First-principles data

Within BEEF-vdW, an orthorhombic NiCo5Mn6(001) slab [Immm, no. 71] (12.0 Å film) is found to have a magnetization M of 2.28 μB per atom.
triclinic As5Te7I [P1, no. 1] was studied in MN12-SX, where its calculated maximum gap around the Fermi energy equals 0.808 eV and its calculated HOMO-LUMO energy gap ΔE_HL equals 0.808 eV.
a monoclinic TiBaO3(001) slab [P2_1/m, no. 11] (6.3 Å film) was studied in GGA-PBEsol, where its VBM depth below vacuum equals 5.25 eV.
Within WC, a (110)-cut slab of PtRhMnMg (about 9 Å thick) is found to have a work function of 4.17 eV.
Within r²SCAN, a (111)-cut slab of WFr2Br6 (about 12 Å thick (on the ordered crystal's own axes), with I for the outermost Br) is found to have a calculated VBM–CBM gap of 0.00 eV.
Within PBEsol+SOC, triclinic FeZn14S6Se9 [P1, no. 1] is found to have a maximum local spin moment of 3.273 μB and a largest magnitude of the atomic orbital moment μ_L of 0.120 μB.
Within GGA-PBEsol, germanium replacing bismuth (5-fold site) in triclinic Bi2Pd2Sr [P-1, no. 2] (1 in 12) is found to have an average DOS within approximately ±0.4 eV of the Fermi level of 0.470 states/eV per atom.
In2TeSe [R-3m] was studied in GGA-PBEsol, where its formation enthalpy equals -0.36 eV per atom.
Within HSE12s, a hexagonal CoWGe(10-10) slab [P-62m, no. 189] (10.4 Å film) is found to have a calculated VBM–CBM gap of 0.00 eV.
Within HSE, a neutral iridium monovacancy (next to 10 Ir and 2 Mo) in cubic Ir7Mo [Fm-3m, no. 225] (32-atom cell) is found to have an average DOS within approximately ±0.4 eV of the Fermi level of 0.612 states/eV per atom.
S substituting for O (site 2 of 5) in Y2VO5 [C2/c] (1 in 20) was studied in r2SCAN+D3(BJ) (remark: doubtful), where its calculated maximum gap around the Fermi energy equals 1.998 eV.
Within r²SCAN, hexagonal ZnTe [P6_422, no. 181] is found to have a cell volume per atom of 25.9 Å^3/atom. When ZnTe (F-43m) is measured, the volume is 28.22 Å³/atom (diffraction).
A neutral silicon monovacancy (next to 2 Si, 2 Ti and 2 V) in monoclinic VTa2TiSi8 [C2, no. 5] (36-atom cell) was studied in GGA-PBEsol, where its average DOS within approximately ±0.4 eV of the Fermi level equals 0.420 states/eV per atom.
Within GGA-PBEsol, a neutral tellurium monovacancy in monoclinic Bi3La6SbTe2 [C2/m, no. 12] (36-atom cell) (remark: doubtful: it relaxed to a cell whose proportions differ from the given one's by over 8%) is found to have an average DOS within approximately ±0.4 eV of the Fermi level of 0.477 states/eV per atom.
Within LDA, YAlI [C2/m] is found to have an average DOS within approximately ±0.4 eV of the Fermi level of 0.360 states/eV per atom.
Bismuth replacing yttrium (next to 5 P and 1 Se) in tetragonal Y4P3Se [I4/mmm, no. 139] (1 in 16) was studied in r2SCAN-L (remark: doubtful: it includes the strain energy of another functional's geometry), where its substitution energy E_sub equals 4.46 eV.
an orthorhombic AlAu4(010) slab [Cmmm, no. 65] (4.9 Å film) was studied in MS-B86bl, where its average DOS within approximately ±0.2 eV of the Fermi level equals 0.295 states/eV per atom.
Within HSE, a neutral oxygen monovacancy (site 2 of 2) in monoclinic Tl2CO3 [C2/m, no. 12] (36-atom cell, from the pure elements) (remark: doubtful: it includes the strain energy of another functional's geometry) is found to have a formation energy E_f of 4.12 eV.
a tetragonal Mn2GdSi2(100) slab [I4/mmm, no. 139] (7.7 Å film) was studied in SOGGA, where its average DOS within approximately ±0.2 eV of the Fermi level equals 0.719 states/eV per atom, its DOS spin polarization near E_F equals -21.46 % and its maximum local spin moment equals 6.745 μB.
Within r²SCAN, a hexagonal Sc4C2SbTe(11-20) slab [P-6m2, no. 187] (8.6 Å film) is found to have an average nearest-neighbor distance of 2.375 Å, a separation of the film's two opposite outermost atomic planes of 8.819 Å and a shortest interatomic contact of 2.130 Å.
a tetragonal MgK2H4(001) slab [I4/mmm, no. 139] (13.4 Å film) was studied in HSE, where its calculated VBM–CBM gap equals 3.51 eV.
Within r²SCAN, vanadium replacing silicon in stannite ZnCu2SiTe4 (1 in 4) is found to have an a-axis lattice constant of 5.974 Å, a lattice constant c of 11.98 Å, a ⟨d⟩ from the doped site to its 4 NNs of 2.620 Å and a relative change in volume per atom of 0.561 %.
Within r²SCAN, orthorhombic Ag5Pt2Ni2 [Immm, no. 71] is found to have a calculated density of 12.46 g/cm³, an average nearest-neighbor distance of 2.648 Å, an a-axis lattice constant of 3.885 Å, a b of 8.459 Å, a lattice constant c of 8.490 Å and an average distance d_avg from Ni to the 12 nearest atoms of 2.766 Å.
GaGe2Bi [I-42d] was studied in TM (remark: doubtful: it includes the strain energy of another functional's geometry), where its formation enthalpy equals 0.16 eV per atom.